Computed values

According to RPBE//rev-vdW-DF2, the elementary step Al(CH₃)₃Cl* → Al(CH₃)₃* + Cl* at the Al/Rh-terminated (110) surface of RhAl (remark: a pose with a barely broken bond is lower) has an activation barrier from the adsorbed reactant of 0.11 eV.

According to HSE06 on r2SCAN+rVV10 geometries, wz-GaN with a cation-site Sc concentration of 33.3% (stress-free, one quasi-random Ga32Sc16N48 cell, lowest unconstrained path found for polarization reversal in 48 formula units) has a computed band gap (at the transition state) of 3.41 eV.

At the r2SCAN meta-GGA level, RbAu₄In₆ [P-6m2] shows a lattice constant a of 8.155 Å and a lattice constant c of 4.507 Å. Measurements on it find a = 8.079, c = 4.486 Å (293 K, diffraction).

According to r2SCAN ΔSCF on r2SCAN+rVV10 geometries, a C atom (bonded to H and 2 N, and to W of the surface) of intact adsorbed imidazole on adsorbate-free W (110) facet (coverage 0.88 per nm²) (remark: its lab check passed, but had no case like this) has a core-level C 1s binding energy (from the Fermi level, calibrated to one measured line) of 285.20 eV.

According to r2SCAN+rVV10//rev-vdW-DF2, Hf(N(CH₃)₂)4 → Hf(N(CH₃)₂)3 + N(CH₃)₂ (all species adsorbed, HfN(100), Hf/N termination) (remark: this method puts whole depositions too far uphill; the program warned about an electronic state) has a reaction energy (each species adsorbed separately) of -0.30 eV.

According to LAK + Landauer transport, the bcc Mo(110) / 7.2 C atoms per nm² / hcp Ru(0001) junction (listed from the bottom up, matched at 14:15 surface cells, strained by up to 1.4%, each crystal's close-packed rows turned from the last one's by 11°) (remark: the same calculation in r2SCAN missed its lab check on sharp joins of pure metals; an idealized interface; a lower structure may exist) has a specific resistance of 1.25 fΩ m², a mean electron reflection probability (incident from the lower Mo) of 55.8 %, a mean electron reflection probability (incident from the upper Ru) of 70.0 % and a Landauer conductance per area of 0.5034 ×10¹⁵ S/m².

At the LAK on r2SCAN geometries level, an O atom (bonded to 1 In and 2 Ga; 3.12 Å from the defect) at an O vacancy holding two H (charge +2; as one H on metal and a hydroxyl; the missing O was bonded to 2 Ga and 1 Zn; nearest metals Ga at 1.8 Å, Ga at 1.9 Å, Zn at 2.5 Å, Zn at 3.9 Å and Ga at 3.9 Å) in non-crystalline InGaZnO₄ (remark: such values missed their lab check; a learned potential made the glass) shows a quadrupole coupling C_Q of ¹⁷O of 5.17 MHz.

At the ωB97M-V//ωB97X-D3(BJ) level, the gas-phase electron-impact dissociative ionization VO₂(OH) + e⁻ → OH⁺ + VO₂ + 2e⁻ (remark: not checked against measurements; unsure, as CCSD(T) disagrees) shows a thermochemical threshold energy at 0 K of 17.44 eV.

According to transition-state theory on HSE06-D3(BJ)//r2SCAN+rVV10, the etch step (*Ge)2SiCl2 → the surface without it + SiCl2(g) (SiCl2 leaving; once the site has reacted with 1 Cl2; Ge in place of three of the site's Si neighbours) on Si(100)-(2×1):Cl with one Cl on each dimer atom (1.18 nm² cell) (remark: r2SCAN+rVV10 missed its lab check on barriers; includes the strain of a crowded layer; the products lie above the transition state; the saddle may be that of another motion) has a log10 of the rate constant of crossing the barrier in s⁻¹ (25 °C) of -5.0, a log10 of the rate constant of crossing the barrier in s⁻¹ (250 °C) of 3.3 and a log10 of the rate constant of crossing the barrier in s⁻¹ (600 °C) of 7.8.

According to vdW-DF2, tBuCOOH adsorbed on bare RuO2(110) (coverage 0.85 per nm², reacted: split into C5H9O2 (on Ru) and H (on O), 1 O-H bond opened) (remark: the same calculation in r2SCAN+rVV10 missed its lab check; other products may be lower) has a reactive adsorption energy from the gas (negative if exothermic) of -2.46 eV.

At the r2SCAN meta-GGA level, Al at the Σ5 (310)[001] symmetric tilt grain boundary in fcc Rh (substituting for Rh, 1.09 solute atoms per nm²) shows a shortest Al-Rh distance of 2.41 Å, a Bader charge of the Al solute of 2.11 e and an expansion normal to the boundary, relative to the clean one of -0.02 Å.

According to r2SCAN+rVV10, the reaction [C5H14NSi]* + CoCp(CO)2 → C5H5* + [C5H14NSi]Co(CO)2* (CoCp(CO)2 = dicarbonyl(cyclopentadienyl)cobalt) at a full inhibitor layer of (dimethylamino)trimethylsilane (bound by SiMe3(NMe2) → SiC5H14N* + ½ H2; 1.9 per nm²) on bare (0001) face of ruthenium (1.57 nm² cell) (remark: not checked against measurements; from a constrained structure, not a true saddle) has a transition-state energy (relative to the separated reactants) of 2.06 eV and an activation barrier (from the adsorbed state) of 2.49 eV.